Calculated properties

r2SCAN+rVV10 run on thiospinel CuTi2S4 (Fd-3m) finished: largest atom-resolved magnetic moment = 0.30 μB, magnetization = 0.07 T, abs(P(EF)) = 53 %, energy of the lowest non-ferromagnetic order relative to the ferromagnetic state = 5 meV per magnetic atom
the RPA on formation and cohesion (on r2SCAN's orbitals) run on TiVC (I-42d) (remark: from hcp Ti) finished: energy of formation from the elements within the RPA = -0.58 eV per atom
r²SCAN run on Au2Bi3 (P6_3/mmc) finished: K0 = 76 GPa
GW (G₀W₀@r2SCAN) run on bixbyite In2O3 finished: calculated energy gap = 2.85 eV [experimental value: band gap = 2.9 eV (bixbyite, direct)]
r²SCAN run on Li8Sb2Te (I4/mmm) finished: magnetization M = 0.00 μB per atom
derived from r2SCAN and from diffusion Monte Carlo on cohesion (with LDA's fixed nodes) run on MgB12C2 (Imma) finished: E_coh/V (DMC) = 0.847 eV/Å³
r2SCAN+rVV10 run on Ti5ZnSb2 (I4/mcm) finished: enthalpy of formation = -0.52 eV per atom
r²SCAN run on Zn4MnS5 (P3m1), (11-20) face finished: E_surf = 0.51 J/m²
r²SCAN run on TlY(BO3)2 (R-3), (10-14) surface finished: E_vac − E_VBM = 6.65 eV
r²SCAN run on coesite (SiO2), (010) face finished: E_surf = 1.52 J/m² [experimental value: SiO2 (amorphous): mean surface energy = 0.26 J/m² (296 K, total surface energy, anhydrous, heat of solution)]
r²SCAN run on FePd6Bi (P4/mmm) finished: K0 = 160 GPa
r²SCAN run on Sc3Fe7B2 (R-3m), (0001) surface finished: workfunction = 3.08 eV
r²SCAN run on Ni2Ga2Si (P-3m1) finished: magnetization M = 0.00 μB per atom
r²SCAN run on ScRh2Si2 (I4/mmm), (001) face finished: E_surf = 1.63 J/m²
r2SCAN+rVV10 run on MgHg2Se3 (Imm2) finished: calculated energy gap = 0.49 eV
r2SCAN, by a search for non-collinear orders run on LaCoSb2 (P4/nmm) finished: net magnetisation with non-collinear spins allowed = 0.00 μB per formula unit
r²SCAN run on Y2AuS (Cmcm) finished: K0 = 93 GPa
r²SCAN run on MnAu7 (I4/mmm) finished: K0 = 147 GPa
r²SCAN run on Y2Rh2Au (Cmmm) finished: shear modulus μ = 26 GPa, Young's modulus (Y) = 71 GPa
HSE06 run on Mg2ZnS3 (Cmc2_1) finished: calculated energy gap = 4.23 eV
r²SCAN run on Fe5Ge (P-3m1), (01-11) face finished: workfunction = 3.97 eV
r²SCAN run on NbNi4As2 (P4_2/mnm) finished: shear modulus μ = 68 GPa, Young's modulus (Y) = 184 GPa
HSE06 run on Mg3SiO4F2 (Pnma) finished: calculated Eg^dir = 7.25 eV
the RPA on the volume (on PBEsol's orbitals) run on NaBaBO3 (C2/m) finished: volume in the random-phase approximation = 13.52 Å³/atom [experimental value: volume = 13.52 Å³/atom (296 K, diffraction)]